Computed values

Crystal & Symmetry & Method & Bulk elastic modulus [GPa] & measured \\
\hline
huntite-type YAl3(BO3)4 & - & vdW-DF2 & 179 & - \\
CoS2 & Pa-3 & revPBE+D3 & 129 & bulk modulus 94 GPa (X-ray diffraction in a diamond anvil cell) \\